We ran PET-OMAD-S (machine-learned potential) on AlGa<sub>2</sub>InN<sub>2</sub>P<sub>2</sub> [Pm, monoclinic] and found that its mean atomic volume is 17 A^3/atom. When Zr2TiSe6 [P-31m] is calculated with vdW-DF3-opt2, the mean atomic volume is 24 A^3/atom. We ran r2SCAN on Au<sub>3</sub>CuLiZr [R3m, rhombohedral] and found that its mean atomic volume is 17 A^3/atom. When AuNaO<sub>2</sub> [Cmcm, orthorhombic] is calculated with SevenNet-0 (machine-learned potential), the mean atomic volume is 16 A^3/atom. When BiS<sub>3</sub>Sb [C2/m, monoclinic] is calculated with r²SCAN+D3(BJ), the mean atomic volume is 25 A^3/atom. We ran r²SCAN+D3(BJ) on GaS [Amm2, orthorhombic] and found that its mean atomic volume is 21 A^3/atom. In experiments on GaS (P63/mmc), the volume is 21.57 Å³/atom (diffraction). We ran BEEF-vdW on LaScCu4 [P6/mmm] and found that its mean atomic volume is 19 A^3/atom. We ran PET-OMat-S (machine-learned potential) on Rb<sub>2</sub>SSe<sub>2</sub> [Cmc2<sub>1</sub>, orthorhombic] and found that its mean atomic volume is 36 A^3/atom. We ran PET-OMAD-S (machine-learned potential) on Ca<sub>2</sub>H<sub>4</sub>Pd [I4/mmm, tetragonal] and found that its mean atomic volume is 12 A^3/atom. When Na2PtSe2 [Cmc21] is calculated with PBEsol, the mean atomic volume is 22 A^3/atom. When MgS<sub>3</sub>Zn<sub>2</sub> [I-4m2, tetragonal] is calculated with PBEsol, the mean atomic volume is 20 A^3/atom. We ran HSE06 on Br<sub>5</sub>Cs<sub>2</sub>MoO [I4mm, tetragonal] and found that its mean atomic volume is 36 A^3/atom. When CsKLiSb [P2<sub>1</sub>/m, monoclinic] is calculated with HSE06, the mean atomic volume is 39 A^3/atom. When In<sub>5</sub>NiRh<sub>4</sub> [P4/mmm, tetragonal] is calculated with r2SCAN, the mean atomic volume is 16 A^3/atom. We ran PBEsol on CrPd8 [I4/mmm] and found that its mean atomic volume is 14 A^3/atom. When IrPtGe4 [I41/amd] is calculated with r2SCAN, the mean atomic volume is 18 A^3/atom. When Au<sub>8</sub>HfTiZn<sub>6</sub> [Cmmm, orthorhombic] is calculated with MACE-MPA-0 (machine-learned potential), the mean atomic volume is 17 A^3/atom. We ran PBEsol on F<sub>6</sub>Li<sub>2</sub>Zr [P-31m, trigonal] and found that its mean atomic volume is 11 A^3/atom. Experiment gives F6Li2Zr (P-31m) a volume of 11.09 Å³/atom (diffraction). We ran PBEsol on Hf<sub>3</sub>InZn<sub>2</sub> [P4/mmm, tetragonal] and found that its mean atomic volume is 18 A^3/atom. We ran PBEsol on CoNi<sub>3</sub>Ru<sub>2</sub> [P3m1, trigonal] and found that its mean atomic volume is 12 A^3/atom. We ran r2SCAN on FeSc<sub>4</sub>Te [C2/c, monoclinic] and found that its mean atomic volume is 22 A^3/atom. When Ag<sub>2</sub>V<sub>3</sub> [Fmmm, orthorhombic] is calculated with PBEsol, the mean atomic volume is 14 A^3/atom. When Hg<sub>2</sub>Se<sub>2</sub>Te<sub>3</sub>Zn<sub>3</sub> [R3m, rhombohedral] is calculated with r2SCAN, the mean atomic volume is 29 A^3/atom. When Ba<sub>3</sub>La<sub>4</sub>O<sub>9</sub> [R3, rhombohedral] is calculated with HSE06, the mean atomic volume is 20 A^3/atom. We ran PET-OMAD-S (machine-learned potential) on Al<sub>2</sub>Lu<sub>5</sub>Ru<sub>4</sub>Sc [I4/mmm, tetragonal] and found that its mean atomic volume is 19 A^3/atom. We ran B1WC on AlGa<sub>2</sub>O<sub>6</sub>Sc [R3, rhombohedral] and found that its mean atomic volume is 10 A^3/atom. We ran rVV10 on MoNbSe<sub>4</sub> [Pmma, orthorhombic] and found that its mean atomic volume is 22 A^3/atom. When ScInMnSe3 [Cmcm] is calculated with PET-OMat-S (machine-learned potential) (remark: not the ground state), the mean atomic volume is 25 A^3/atom. When Rb2CdZn2S4 [C2/m] is calculated with PET-OMat-S+D3(BJ) (machine-learned potential), the mean atomic volume is 24 A^3/atom. We ran r2SCAN on Cl<sub>5</sub>Cs<sub>2</sub>Ni [I4mm, tetragonal] and found that its mean atomic volume is 33 A^3/atom. When ordered Si<sub>0.5</sub>Ge<sub>0.5</sub>O<sub>2</sub> [I-4, tetragonal] is calculated with PBEsol+D3(BJ), the mean atomic volume is 15 A^3/atom. When GaAl3P3Bi [Cm] is calculated with PBEsol, the mean atomic volume is 23 A^3/atom.